rosiaite (lead metaantimonate) / SevenNet-l3i5 (machine-learned potential) / volume: 15.3 Å³ per atom [lab value: volume = 14.49 Å³/atom (diffraction)]
rutile hafnium dioxide, neutral missing Hf atom, O-rich case, periodic cell with 24 atoms / MACE-MPA-0 (machine-learned potential) / defect formation energy: 5.55 eV
2H-tungsten(IV) telluride, atomically thin sheet, layer number N = 1 / rVV10 / energy of formation: 0.13 eV per atom
MoOS (110) surface in F-43m, 5.9 Å slab / DFT-PBE / mean distance to the nearest neighbour: 2.184 Å / distance between the film's outermost nuclei: 4.561 Å / shortest distance between two atoms: 2.000 Å
ordered Mg0.5Cd0.25Zn0.25Te in Cm, neutral missing Te atom (next to 3 Mg and 1 Zn), vs. pure elements, 32 atoms/cell / WC / defect formation energy: 3.24 eV
hexagonal Gd2O3 in P-3m1, neutral O vacancy (6-fold site), 30-atom cell, O-rich / DFT-PBEsol / defect formation energy: 6.07 eV
γ-trigermanium tetranitride, vanadium substituting for Ge (4-fold site), 1/12 substitution / DFT-r2SCAN / net spin moment of the cell: 1 μB / largest spin moment on one atom: 0.982 μB
Cd3SeTe2 in P3m1, neutral missing Cd atom (next to 1 Se and 3 Te), vs. pure elements, 24 atoms/cell / BLYP (remark: doubtful: it includes the strain energy of another functional's geometry) / defect formation energy: 2.08 eV
ferroelectric lithium metaniobate (11-20) surface in R3c, 10.3 Å slab / DFT-PBEsol / electron affinity: 3.86 eV [lab value: LiNbO3 (R3c): electron affinity = 1.5 eV]
Al2SeS in P63mc / PBE+D3(BJ) / energy of formation: -0.78 eV per atom
Li3Si2 in P4/mbm / r2SCAN+D3(BJ) (remark: doubtful) / density of states within about 0.4 eV of the Fermi level: 0.152 states/eV per atom
D019 Co3W / DFT-PBE / net moment: 0.21 μB per atom
cubic caesium hexafluoroaluminate (110) surface in Fm-3m, 6.5 Å slab / DFT-r2SCAN / mean distance to the nearest neighbour: 2.135 Å / distance between the film's outermost nuclei: 4.911 Å / shortest distance between two atoms: 1.784 Å
BiSbTe3 in R3m, atomically thin sheet, number of layers: 3 / PBEsol+D3 / calculated band gap: 0.31 eV
1T-SnSSe, As substituting for Se, doped with 16.7% arsenic / r2SCAN+rVV10 (remark: doubtful: the moment doesn't fit the electron count, so bands are partly filled on this k-mesh) / net spin moment of the cell: 0.744 μB / largest spin moment on one atom: 0.154 μB
ordered Rb0.5Na0.5HO in Pm, neutral missing O atom (6-fold site), supercell of 36 atoms / HSE06@PBE / calculated widest gap near the Fermi level: 3.549 eV / calculated gap between filled and empty levels: 3.549 eV
ordered Rb4Sn0.5Ge0.5S4 in F-43m / PBEsol+D3(BJ) (remark: doubtful: it includes the strain energy of another functional's geometry) / energy of formation: -1.11 eV per atom
CdAg2Li (110) surface in P4/mmm, 4.5 Å slab / DFT-PBEsol / mean distance to the nearest neighbour: 2.788 Å / distance between the film's outermost nuclei: 3.114 Å / shortest distance between two atoms: 2.768 Å
2H-aluminium nitride (10-10) surface, 10.8 Å slab / BLYP / ionization potential: 5.26 eV [lab value: AlN (P63mc): ionisation energy = 9.5 eV (air-exposed epitaxial film, unchanged after sputter and anneal, synchrotron ARUPS)]
AlInCO in P3m1 / DFT-r2SCAN (remark: doubtful: it includes the strain energy of another functional's geometry) / energy of mixing from In2CO and Al2CO in the P3m1 structure: 257.8 meV/atom
Ru, (111) film, about 11 Å thick, with Cu for the outermost Ru / DFT-PBEsol / mean distance to the nearest neighbour: 2.617 Å / height between the outermost atoms: 8.474 Å / distance from a replaced site to the nearest atom of the rest of the film: 2.616 Å
GeZnSnO4 in Imma / DFT-PBE / calculated band gap: 0.61 eV
NbSeTe in P63mc, atomically thin sheet, number of layers: 3 / PBE+D3(BJ) / cleavage energy: 0.64 J/m²
AlIn5N6 in P3m1, neutral missing In atom (site 2 of 5), supercell of 36 atoms / DFT-PBE (remark: doubtful) / largest spin moment on one atom: 0.503 μB
InGaO3 in R3, Zn substituting for In (3-fold site), doped with 12.5% zinc / DFT-PBEsol (remark: doubtful) / net spin moment of the cell: 1 μB
HfZrSe4 in C2/m / optB88-vdW / volume: 25.9 Å³ per atom
Ag3LiPt2H4 in C2 / SCAN (remark: doubtful: it includes the strain energy of another functional's geometry) / energy of formation: -0.07 eV per atom
Pd3Mn3SiGe2 in P-62m / WC / net moment: 1.05 μB per atom
V2ON in P4/mmm / DFT-r2SCAN / volume: 8.8 Å³ per atom
ordered Na0.25Li0.75H2N in C2 / DFT-PBEsol (remark: doubtful: the cell and its end members may not have kept one structure) / energy of mixing from NaH2N and LiH2N in the Fddd structure: 12.38 meV/atom
cubic strontium disilicide (001) surface, 4.9 Å slab / DFT-PBEsol / work function: 3.40 eV
Pt3Pd in Pm-3m / DFT-PBE / bulk modulus: 230 GPa